Computed values

When AgCu2PSe4 [Pmn21] (temperature: 300) is calculated with Boltzmann equation in r2SCAN, the mean lattice thermal conductivity in r2SCAN at 300 K is 0.74 W/(m K).

When Be4SbI5 [Pmm2] is calculated with r2SCAN+rVV10 with independent particles and HSE06's gap, the electronic permittivity by independent particles is 5.25, the spread of the onset of absorption between polarisations is 0.43 eV, the limiting solar efficiency of a film 500 nm thick is 0.8 % and the absorption coefficient at 589 nm is 0.00 per μm.

We ran r2SCAN on Pb2TeSe [R-3m] and found that its electronic permittivity is 20.36.

When PbSn2GeS4 [R3m] is calculated with r2SCAN, averaged at 300 K, the mean hole mass is 0.21 mₑ.

When Na3LiTi2O6 [C2/c] is calculated with HSE06, the formation energy is -2.6 eV per atom.

We ran r2SCAN on RbLi2LaF6 [P4/mmm] and found that its density is 4.85 g/cm³, its energy above competing phases is 38 meV/atom and its cohesive energy is 4.94 eV/atom.

When Tc3C [P63/mmc] is calculated with a learned potential, which relaxed it where DFT didn't, the volume, as a learned potential alone relaxes it is 12.09 Å³ per atom, the formation energy, as a learned potential alone relaxes it is 0.109 eV per atom and the energy above rivals, as a learned potential alone relaxes it is 170 meV per atom.

When K3Li3Be5F16 [P-1] is calculated with r2SCAN+rVV10, the density is 2.20 g/cm³ and the cohesive energy is 4.87 eV/atom.

When La4PSe3 [Pm-3m] is calculated with phonons alone in r2SCAN, at 300 K, the mean free path of electrons at 300 K in r2SCAN is 8.2 nm.

When Mg9Se8I2 [P-3m1] is calculated with r2SCAN+rVV10 (remark: without LO-TO splitting), the highest zone-center phonon frequency is 373 cm⁻¹.

When YZnSi [P63/mmc] is calculated with r2SCAN, the volume is 20 Å³ per atom.

When SmSI [R-3m] is calculated with r2SCAN+rVV10 (remark: 4f moments left out), the net magnetic moment is 0.0 μB per atom.

When SrMgSi3 [I4mm] is calculated with PBEsol, the formation energy is -0.2 eV per atom.

When LaSnSbO6 [R3] is calculated with HSE06, the formation energy is -2.0 eV per atom.

When lithium beryllium phosphate [P6422] is calculated with r2SCAN+rVV10, the net magnetic moment is 0.0 μB per atom.

When ScBe [Pm-3m] is calculated with r2SCAN, the volume is 16 Å³ per atom.

We ran PBEsol on Ba3Ge2C6H3 [R3m] and found that its volume is 16 Å³ per atom.

We ran r2SCAN, from the Fermi surface on Ti3Rh5 [P21/m] and found that its mean plasma frequency is 2.46 eV.

We ran HSE06 on chalcopyrite CuBSe2 [I-42d] and found that its computed band gap is 2.4 eV.

We ran HSE06+D3 on Hg2CdCl4 [C2/m] and found that its formation energy is -0.9 eV per atom.

We ran r2SCAN+rVV10 on Na4Te3 [I-43d] and found that its largest atomic moment is 0.46 μB, its magnetisation is 0.12 T, its size of the spin polarisation at Fermi level is 80 % and its lead of parallel spins over the best other order is 14 meV per magnetic atom.

We ran r2SCAN on ScIrGe [Ima2] and found that its volume is 16 Å³ per atom.

We ran PBEsol with the coupling to phonons on BaSrHg [I4mm] and found that its Sommerfeld coefficient γ is 8.61 mJ/(mol K²).

We ran r2SCAN+rVV10 on Er3CuSiS7 [P63] and found that its lowest optical vibration at Γ is 48 cm⁻¹, its highest vibration at Γ, with the longitudinal shift is 579 cm⁻¹ and its mean frequency of the polar vibrations is 131 cm⁻¹.

We ran r2SCAN on MoAlB3 [Cmcm] and found that its share of sunlight that a flat surface absorbs is 41 %, its plasmonic quality −ε1/ε2 at 450 nm is 0.00, its reflectance at 450 nm is 48 % and its contrast of the reflectance between polarisations at 450 nm is 4 points.

We ran r2SCAN on LaNi2Rh2Si [Cmmm] and found that its net magnetic moment is 0.0 μB per atom.

When LaBiO3 [P21/c] is calculated with r2SCAN, the formation energy is -2.5 eV per atom.

We ran r2SCAN on CaMn2Pt3 [P6/mmm] and found that its volume is 18 Å³ per atom.

When sudovikovite (platinum(IV) selenide) is calculated with r2SCAN+D4, the volume is 22 Å³ per atom. As measured, PtSe2 (P-3m1) has a volume of 20.18 Å³/atom (diffraction).

When calcium imide [Pnma] is calculated with r2SCAN, the density is 2.70 g/cm³, the energy above competing phases is -128 meV/atom and the cohesive energy is 4.00 eV/atom.

When Cs4Br9Cl3 [Pmn21] is calculated with r2SCAN+rVV10, the formation energy is -1.2 eV per atom.

We ran HSE06 on HgMnS2 [R3m] and found that its computed least direct gap is 1.66 eV.